Simulation summary

Crystal & Symmetry & System & lab value & Method & Remark & Result \\
\hline
NiRh2Ti3 & P-3m1 & - & - & SCAN & - & density of states N(E) averaged over approximately E$_F$ ± 0.2 eV 1.048 states/eV per atom \\
ordered LaP$_{0.5}$As$_{0.5}$ & #74 & - & - & BEEF-vdW & doubtful: it includes the strain energy of another functional's geometry & formation energy from the elements -1.6 eV per atom \\
HfZr2Pt4Ge4 & Immm & - & - & PET-OMat-S (machine-learned potential) & - & Hill-averaged shear modulus G$_H$ 57.40 GPa; VRH-averaged elastic modulus E 154.2 GPa; Poisson's ratio (Hill) 0.343; polycrystalline P-wave velocity 4.409 km s⁻¹; aggregate shear-wave velocity V$_S$ 2.154 km s⁻¹; θ$_D$ from elastic constants 277.6 K \\
Mg1 Rh2 S4 & #227 & with the lattice vectors of MnRh$_2$S$_4$ & - & AM05 & - & calculated band-gap energy 0.9 eV \\
Ag1 Ni2 Sc3 & #123 & (100)-plane biaxial strain: +2.4% & - & PET-OMAD-S (machine-learned potential) & - & E$_{strained}$ − E$_{unstrained}$ 8.376 meV atom⁻¹; mean in-plane stress σ$_∥$ (positive = tensile) 3.376 GPa \\
Tl4MnPbF12 & R-3m & at 6 GPa & - & LAK & - & magnetization M 0.2 μB/atom \\
Cu1 In1 Ir1 Ta1 & #216 & - & - & PET-OMat-S (machine-learned potential) & - & B$_0$ 190 GPa \\
Pt2 Se3 & #166 & (0001)-plane biaxial strain: -2% & - & r2SCAN+D3(BJ) & - & lattice strain perpendicular to the (0001) planes 3.252 % \\
Cu1 Fe1 P2 Sr2 & #187 & - & - & r2SCAN+SOC & not the ground state & density of states N(E) averaged over approximately E$_F$ ± 0.2 eV 0.610 states/eV per atom; maximum local spin moment 2.948 Bohr magnetons; largest absolute orbital contribution to an atom's magnetic moment 0.057 Bohr magnetons \\
Bi1 Sb3 Y4 & #13 & - & - & HSE06 hybrid DFT & doubtful: it includes the strain energy of another functional's geometry & relative energy vs. I4/mmm ordering -1.133 meV atom⁻¹ \\
Ba2 Co1 O2 S2 Zn1 & #156 & (0001)-plane biaxial strain: +1.2% & - & PBEsol+DMFT & - & maximum long-time d-shell magnetic moment in the paramagnetic phase 2.827 Bohr magnetons; max. instantaneous d moment 2.862 Bohr magnetons \\
AgScSeS & R3m & - & - & r2SCAN meta-GGA & - & electron effective mass m* 1.22 mₑ \\
Hf1 Mo2 N2 V1 & #38 & - & - & r2SCAN meta-GGA & - & formation energy from the elements -0.7 eV per atom \\
O4 Os1 Rb3 & #139 & - & - & DFT (PBEsol) & doubtful: the average over energy may be far from the value at the Fermi level itself, and can even change the other way & density of states N(E) averaged over approximately E$_F$ ± 0.2 eV 0.673 states/eV per atom \\
C4H4O2 & P-1 & at 1 GPa & - & MN15-L & doubtful & directionally averaged hole effective mass (harmonic mean) 2.836 mₑ \\
monoclinic benzene (C$_6$H$_6$) & - & at 0.5 GPa & C6H6 (P21/c) at ambient pressure: volume = 8.37 Å³/atom (120 K, diffraction) & HSE06+D3 & - & cell volume per atom 9 Å³ per atom \\
Hf1 O1 Zr2 & #5 & - & - & r2SCAN meta-GGA & - & shortest bond length from Zr to its first coordination sphere 2.265 angstrom; maximum distance from Zr to its first-shell neighbors 2.291 angstrom \\
Ga7 P4 Sb3 & #160 & (11$\bar{2}$0)-plane biaxial strain: -0.75% & - & r2SCAN meta-GGA & - & unit-cell parameter a 4.045 angstrom; unit cell dimension c 69.33 angstrom; ρ 4.925 g/cm3; ⟨d$_{NN}$⟩ 2.419 angstrom; shortest bond length from Sb to its first coordination sphere 2.548 angstrom; maximum distance from Sb to its first-shell neighbors 2.639 angstrom \\
β-zirconium monosilicide & - & -3% [001] uniaxial strain & unstrained ZrSi (Cmcm): volume = 17.49 Å³/atom (diffraction) & r2SCAN+D3(BJ) & - & cell volume per atom 17 Å³ per atom \\
Ag1 Al1 In1 Li1 S4 & #82 & +2.25% [001]/[100] shear strain & - & GW (G0W0 from HSE06) & - & calculated E$_g$^dir 3.634 eV \\
Au5 Zn3 & #123 & - & - & MS-PBEl & - & density of states N(E) averaged over approximately E$_F$ ± 0.2 eV 0.234 states/eV per atom \\
Be1 Cd5 Se6 & #156 & - & - & r2SCAN meta-GGA & - & electron effective mass m* 0.12 mₑ \\
ordered Sn$_2$HgS$_{1.5}$Te$_{1.5}$ & #6 & at 2 GPa & - & r2SCAN+rVV10 & - & electron effective mass m* 0.17 mₑ \\
N2 O1 Ta1 Y1 & #12 & - & - & HLE17 & doubtful & electron effective mass m* 0.49 mₑ \\
W3TaSe8 & P-6m2 & - & - & GFN1-xTB (tight binding) & - & density of states N(E) averaged over approximately E$_F$ ± 0.4 eV 0.336 states/eV per atom \\
As1 B3 P2 & #25 & at 4 GPa & - & evGW@r2SCAN & - & calculated E$_g$^dir 2.011 eV \\
ordered TaW$_{0.8}$Mo$_{0.2}$ & #123 & -1.5% [110] uniaxial strain & - & r2SCAN meta-GGA & - & unit-cell parameter a 3.211 angstrom; unit cell dimension c 16.19 angstrom; ρ 17.27 g/cm3; ⟨d$_{NN}$⟩ 2.766 angstrom; shortest bond length from W to its first coordination sphere 2.767 angstrom; maximum distance from W to its first-shell neighbors 2.814 angstrom \\
Ti2MoGe6 & C222 & +1% biaxial strain in the (001) plane & - & HSE06 hybrid DFT & - & calculated band-gap energy 0.0 eV \\
vanadium phosphide & #109 & - & VP (P63/mmc): volume = 13.62 Å³/atom (diffraction) & PET-OMAD-S (machine-learned potential) & - & cell volume per atom 13 Å³ per atom \\
Ag1 Al3 Co1 Hf3 Pd1 & #174 & with the lattice vectors of Hf$_3$PdCoCuAl$_3$ & - & r2SCAN meta-GGA & - & ⟨d$_{NN}$⟩ 2.582 angstrom; average distance from the Ag site to its 6 nearest neighbors 2.550 angstrom \\
Ge2 Mo1 V2 & #127 & (110)-plane biaxial strain: -1% & - & HSEsol & - & calculated band-gap energy 0.0 eV \\
Bi1 In1 O1 S2 & #129 & - & - & r2SCAN+D3(BJ) & - & ρ 6.826 g/cm3; ⟨d$_{NN}$⟩ 2.384 angstrom; unit-cell parameter a 3.917 angstrom; unit cell dimension c 12.81 angstrom; average distance from the In site to its first coordination shell 2.370 angstrom \\